Simulation summary

DFT-PBE predicts that the (11-20) surface plane of ordered InP0.5Sb0.5 (R3m, no. 160) (6.6 Å thick film) has a theoretical band gap of 0.33 eV. optB88-vdW predicts that titanium nitride (TiN) (I4/mmm, no. 139) has a D(E) averaged from about 0.4 eV below to about 0.4 eV above EF of 0.409 states/eV per atom. DFT-PBEsol gives the (10-10) surface of MoP (P63/mmc) (8.3 Å film) an average nearest-neighbor distance of 2.375 Å, a film thickness (nucleus to nucleus) of 7.448 Å and a minimum interatomic distance of 2.307 Å. PBE+D3(BJ) gives the (110) surface plane of fcc copper (18.9 Å thick film) a D(E) averaged from about 0.2 eV below to about 0.2 eV above EF of 0.292 states/eV per atom. DFT-PBE predicts that the (110) surface of MoOS (F-43m) (7.8 Å film) has a surface energy per unit area of -0.62 J/m2. DFT-PBE predicts that the (110) surface of chalcopyrite CuInSe2 (I-42d) (6.2 Å film) has an IP of 5.16 eV. When CuInSe2 (I-42d) is measured, the ionisation energy is 5.65 eV (single crystal, (011) face, photoelectron spectroscopy). MACE-MPA-0 (machine-learned potential) gives the Mg-Ag compound Mg3Ag (Immm, no. 71) a Debye temperature from elastic wave velocities of 252.3 K. DFT-PBEsol predicts that a neutral Ir vacancy in fcc Ir (Fm-3m) (27-atom cell) has a D(E) averaged from about 0.4 eV below to about 0.4 eV above EF of 0.989 states/eV per atom. PET-MAD-S 1.6 (machine-learned potential) gives tungsten phosphide (WP) (P-6m2, no. 187) an average volume per atom of 14.5 Å3/atom. Measurements on WP (Pnma) find a volume of 14.39 Å³/atom (diffraction). DFT-PBEsol gives monoclinic aluminum niobate an average volume per atom of 11.8 Å3/atom. DFT-PBE predicts that CdZnSSe (P3m1, no. 156) has a VRH shear modulus G of 20.24 GPa, an E_VRH of 53.77 GPa, a C11 of 75.77 GPa, a C12 of 38.87 GPa, a C13 of 34.80 GPa and a C33 of 105.3 GPa. SevenNet-l3i5 (machine-learned potential) gives a neutral Zn antisite on the Mg site (ZnMg) (site 2 of 3) in magnesium cadmium zinc oxide (Mg3CdZn2O6) (P3m1, no. 156) (36-atom cell, chemical potentials of the pure elements) an energy of formation of 2.39 eV. DFT-PBEsol gives ordered AlP0.25Sb0.75 (I-42m, no. 121) an ω_max(Γ) of the simulation cell of 388.5 cm^-1. DFT (LDA) predicts that CaFI (P63/mmc) (remark: doubtful: it includes the strain energy of another functional's geometry) has a ΔEf of -2.90 eV per atom. RPBE predicts that a (100) film of tungsten molybdenum silicide (W2MoSi6) (t_film ≈ 12 Å, surface ∥ parent {112}_tet, As replacing the outermost Si) has a vacuum work function of 4.33 eV. PET-OMat-S (machine-learned potential) predicts that a substitutional La dopant (LaY) in hcp yttrium (substituted fraction x = 1/36) has a substitutional energy of 0.08 eV. DFT-PBEsol gives a neutral Al antisite on the Pt site (AlPt) (site 4 of 4) in platinum gallium aluminum phosphide (Pt10GaAlP2) (Pmmm, no. 47) (cell size N_atoms = 28) a largest atomic shift in the host crystal of 0.216 Å. PBE+D3(BJ) gives B-site Zn (next to 3 N) in B₄N₃As (Pmm2, no. 25) (1 in 16) a D(E) averaged from about 0.4 eV below to about 0.4 eV above EF of 0.036 states/eV per atom. SevenNet-0 (machine-learned potential) gives a sheet of 2H-tin disulfide (number of layers: 1) (remark: doubtful: it includes the strain energy of another functional's geometry) a ΔEf of -0.39 eV per atom. rev-vdW-DF2 predicts that Ta at the W position (TaW) (next to 6 Te) in WSeTe (P-6m2, no. 187) (12.5% Ta-doped) has a theoretical largest eigenvalue gap in the neighborhood of the Fermi level of 0.378 eV and a theoretical E_LUMO − E_HOMO of 0.000 eV. DFT (LDA) gives the (010) surface plane of indium gallium arsenide (InGa2As3) (Imm2, no. 44) (18.3 Å thick film) an IP of 5.04 eV. PW91 predicts that the (11-20) surface of WC-type NbN (P-6m2) (7.3 Å film) (remark: doubtful: it includes the strain energy of another functional's geometry) has a surface energy per unit area of 2.87 J/m2. DFT-PBE predicts that the Sc-Pt-Cd-Zn compound Sc2PtCdZn2 (Amm2, no. 38) (remark: doubtful: it includes the strain energy of another functional's geometry) has a ΔEf of -0.51 eV per atom. rev-vdW-DF2 predicts that ordered Mg0.75Zn0.25I2 (P-3m1, no. 164) has a hole effective mass (harmonic mean over directions) of 0.614 m0, a VRH shear modulus G of 10.16 GPa, an E_VRH of 25.71 GPa, a C11 of 48.23 GPa, a C12 of 15.76 GPa and a C13 of 6.93 GPa.